First-principles data

Calculations on wurtzite LiI (-1.5% biaxial strain in the (0001) plane) with PBE+D3 yield a mean electronic relative permittivity of 3.276, a long-wavelength refractive index (mean over directions) of 1.810 and a birefringence (extraordinary less ordinary index) of 0.005. When unstrained LiI (Fm-3m) is measured, the refractive index is 1.96 (298 K, Eu-activated). When unstrained LiI (phase not stated) is measured, the electronic permittivity is 3.8 (square of refractive index).
With LDA, we obtain for VPt2Si3 (Pmc2_1, #26) a density of states within about 0.4 eV of the Fermi level of 0.325 states/eV per atom.
With PBE+D3(BJ), we obtain for ZrTe2 (P-3m1) a volume of 28.4 Å³/atom.
With WC, we obtain for Fe3Co3Si2 (R3m) (+1% biaxial strain in the (0001) plane) a magnetic moment of 1.28 μB/atom. As measured, unstrained Fe1.5Co1.5Si (alloy, Fm-3m) has a saturation moment per atom of 1.405 μB (1.8 K, SQUID magnetometry).